Computed values

compound; symmetry; system; functional; result; measured
GaAl2N3; Imm2; -; PBEsol; median optical transition energy 7.925 eV; -
tetragonal Hg2Be5S7; I-4m2; -; r²SCAN; CBM effective mass 0.39 m_e; -
zircon-type scandium vanadate; -; -; vdW-DF3-opt2; volume 11.8 Å³ per atom; volume = 11.72 Å³/atom (diffraction)
hexagonal Zr2SiC; P63/mmc; -; SG4; volume 15.8 Å³ per atom; -
orthorhombic MnFeCoNi5; Amm2; -; HSE06; "average DOS within approximately ±0.2 eV of the Fermi level 0.197 states/eV per atom; DOS spin polarization near EF -2.86 %; largest single-site spin moment (m_max) 3.903 Bohr magnetons"; -
orthorhombic Cs2PdS2; Cmc21; ε_biax = -3.6% in the (100) plane; GW (G0W0@PBE); calculated minimum direct band gap 2.399 eV; -
trigonal Ta5NbC3; P31m; -; PET-OMAD-S (machine-learned potential); E_f -0.64 eV atom⁻¹; -
orthorhombic silica; Imma; -; HSE06; calculated energy gap 4.06 eV; SiO2 (phase not stated): band gap = 9.0 eV (300 K)